zinc-blende SeZn (No. 216), under uniaxial strain of -1% in the [001] direction by DFT-PBEsol → volume 22.3 Å³ per atom [measured: unstrained SeZn (F-43m): volume = 22.55 Å³/atom (diffraction)]
antifluorite K₂Te, biaxial ε∥ = +1%, (001) plane by PBE+D3 (remark: doubtful) → hole mass (harmonic mean over directions) 2.457 m_e
MgO₃Sn (No. 148), with the lattice vectors of MgTiO₃ by optB88-vdW → calculated smallest direct gap 3.634 eV
hexagonal WC (P-6m2), +3% biaxial strain in the (0001) plane, other dimensions held by SevenNet-0 (machine-learned potential) → lowest optical phonon at the zone centre (negative if imaginary) 342.8 cm⁻¹